DFT results

With r²SCAN+rVV10, we obtain for the (001) face of actinium scandium sulfide AcScS3 [#62] a surface energy of 0.9 J m-2.
Calculations on CdIn31P31Te [#160] with r²SCAN+rVV10 yield a net magnetic moment μ of 0.0 Bohr magnetons per atom.
Calculations on BiCdZnO2(PO4) [#62] with DFT (PBEsol) yield a crystallographic density Dx of 6.51 g/cm³ and a formation energy with respect to competing phases of 13 meV per atom.
With HSE06 hybrid DFT, we obtain for the thallium scandium sulfide TlScS2 [#166] a computed smallest direct gap of 2.56 eV and a computed fundamental gap including spin–orbit effects of 1.16 eV. Measurements on TlScS2 (P63/mmc) find a band gap of 1.51 eV (optical).